Compound, Space group, Case, Functional, Remark, Result, measured
BiScAl2O6, R3, "neutral Li(i) defect, cell size N_atoms = 40", DFT-PBEsol, doubtful, net spin moment of the cell 0.358 μB; largest spin moment on one atom 0.023 μB, -
titanium dioxide, Pnma, -, DFT-PBE, -, energy of formation -3.1 eV/atom, TiO2 (phase not stated): formation enthalpy -944.7 kJ/mol (298 K)
InGa2Sb3, I-4m2, "(100) face, 4.4 Å slab", PBEsol+D3, -, ionization energy 4.6 eV, -
Nb2S5, Pmmn, "(010) surface, 15.1 Å film", DFT (LDA), -, work function 5.6 eV, -
Hf4SnGeSi2O16, P-4m2, -, MACE-MPA-0 (machine-learned potential), -, transverse speed of sound in a polycrystal 3.216 km/s; elastic Debye temperature 471.1 K, -
Ga4AlN3P2, R3m, "(11-20) face, 6.8 Å slab", DFT (LDA), -, calculated smallest direct gap 1.249 eV, -
AlBN2, P-4m2, "Si(Al) defect, 1 of 8 replaced", DFT (LDA), doubtful: it includes the strain energy of another functional's geometry, substitution energy 1.8 eV, -
Bi2VAsO8, C2, "Pb(Bi) defect (site 2 of 2), 1 of 4 replaced", DFT-PBEsol, doubtful: it includes the strain energy of another functional's geometry, substitution energy 1.4 eV, -
HfMoCN, P3m1, -, DFT-r2SCAN, -, density of states within about 0.4 eV of the Fermi level 0.355 states/eV per atom, -
TaMoS2Se2, P-6m2, "neutral S(Se) defect, 24 atoms per supercell, pure elements as reference", PBE+D3(BJ), -, defect formation energy -0.5 eV, -
orthorhombic magnesium germanium nitride, Pna2_1, "(010) face, 16.6 Å slab", PBE+D3, -, calculated band gap 2.3 eV, "MgGeN2 (Pna21): band gap 4.28 eV (film, optical transmittance)"
InAlO3, R32, "W substituting for In, 1 in 8", vdW-DF-cx, -, net spin moment of the cell 2.926 μB; largest spin moment on one atom 2.000 μB, -